Simulation summary

trigonal AlP2Sc [#156] by DFT-PBE -> computed E_g (direct) 1.798 eV
tetragonal S2Sb2Te [#109] by HSE06@PBE -> computed bandgap 1.51 eV
beta-Co by PET-OMat-S (machine-learned potential) -> G_Hill 97.31 GPa, Young's modulus (Voigt–Reuss–Hill average) 244.9 GPa, elastic constant C11 240.7 GPa, elastic constant C12 132.7 GPa, elastic constant C44 144.3 GPa, VRH Poisson's ratio 0.258 [measured: Young's modulus = 199.7 GPa (β (fcc), 298 K), C11 = 225 GPa (298 K), C12 = 160 GPa (298 K), C44 = 92 GPa (298 K), Poisson's ratio = 0.337 (β (fcc), 298 K); Co (hcp, P63/mmc): shear modulus = 76.4 GPa]
monoclinic ordered W0.5Mo0.5Si2 [#3], biaxial ε_∥ = +3%, (001) plane by DFT (LDA) (remark: doubtful: it includes the strain energy of another functional's geometry) -> energy relative to the unstrained structure 38.82 meV atom⁻¹